First-principles data

Experimentally, TiN (Fm-3m) has a density of 5.3 g/cm³ (listed as bulk density). titanium mononitride (P6_3/mmc, No. 194) was studied in PBEsol, where its lattice constant a equals 2.910 Å, its lattice constant c equals 5.065 Å, its density equals 5.532 g/cm³, its mean distance to the nearest neighbour equals 2.104 Å and its shortest distance between two atoms equals 2.104 Å.
Within PBEsol, an antimony-for-silicon substitution (site 2 of 2) in ordered Ge0.25Si0.75O2 (Cmmm, No. 65) (8.33% Sb) is found to have a lattice constant a of 6.053 Å, a lattice constant b of 6.133 Å, a lattice constant c of 5.557 Å, a mean distance from the doped site to its 6 nearest neighbours of 2.034 Å and a change in volume per atom of 4.300 %.
Within PBEsol, W substituting for Mo in MoP (P3m1) (under +1.2% of biaxial strain in the (0001) plane, 1 in 18) is found to have a lattice constant a of 3.248 Å, a lattice constant c of 3.151 Å, a mean distance from the doped site to its 6 nearest neighbours of 2.452 Å and a change in volume per atom of 0.037 %.
Within r²SCAN, AlGa5Sb6 (P3m1, No. 156) is found to have a lattice constant a of 4.342 Å and a lattice constant c of 21.26 Å.
H substituting for O (2-fold site) in InGaO3 (R32) (4.17% H) was studied in PBE, where its lattice constant a equals 5.362 Å, its lattice constant c equals 14.16 Å, its mean distance from the doped site to its 2 nearest neighbours equals 1.957 Å and its change in volume per atom equals 1.430 %.
Experiment gives VBO3 (R-3c) a = 4.573, c = 14.32 Å (diffraction). Within PBEsol, calcite-type vanadium borate is found to have a lattice constant a of 4.602 Å and a lattice constant c of 14.38 Å.
CuPt-ordered In0.5Ga0.5As was studied in PBE, where its lattice constant a equals 4.222 Å and its lattice constant c equals 20.75 Å.
Within PBEsol, a sheet of SrSbSe3 is found to have a lattice constant a of 7.124 Å, a mean distance to the nearest neighbour of 2.635 Å, a height between the outermost atoms of 3.810 Å and a mean distance from Sb to its 4 nearest neighbours of 2.580 Å.